Computed values

| formula | symmetry | system | method | remark | result | experiment |
|---|---|---|---|---|---|---|
| Ti5Pt3 intermetallic | Im-3m, no. 229 | - | DFT (PBEsol) | - | formation energy per atom -0.73 eV per atom | - |
| GeO2 | C2/c, no. 15 | - | DD-PBE0 | - | theoretical band gap 7.10 eV | GeO2 (rutile, P42/mnm): band gap 4.68 eV (10 K, optical absorption) |
| ScAsSe3 | P21/m | - | GLLB-SC | - | theoretical band gap 1.39 eV | - |
| Ga7NAs6 | I-4m2, no. 119 | - | DD-r2SCANH+SOC | - | theoretical minimum direct band gap 0.811 eV | - |
| CuGaSTe | I212121, no. 24 | - | DFT (PBEsol) | - | elastic-constant Debye temperature TD 276.5 K | - |
| scandium yttrium aluminum nitride Sc2YAlN4 | P4mm, no. 99 | lattice fixed to that of Sc2InAlN4 | DFT (PBEsol) | without LO-TO splitting | highest Γ-point phonon frequency 788 cm-1 | - |
| rubidium lithium thallium antimonide RbLiTlSb | R3m, no. 160 | - | DFT (PBEsol) | without LO-TO splitting | highest Γ-point phonon frequency 348 cm-1 | - |
| NbMoNiAl intermetallic | F-43m, no. 216 | - | DFT (PBEsol) | - | formation energy per atom -0.11 eV per atom | - |
| BaGa2As2O7 | R32 | - | TASK | - | directional harmonic mean hole mass ⟨1/mh*⟩⁻¹ 2.168 m0 | - |
| tetragonal BaNi2As2 | I4/mmm, no. 139 | - | optB86b-vdW | - | formation energy per atom -0.69 eV per atom | - |
| lead cadmium tin selenide PbCdSnSe3 | P3m1, no. 156 | - | HSE06 hybrid DFT | - | lowest optical phonon frequency at Γ (imaginary shown as negative) 33.35 cm-1 | - |
| CsLiGeF6 | P312, no. 149 | - | RS-DDH | - | theoretical band gap 11.81 eV | - |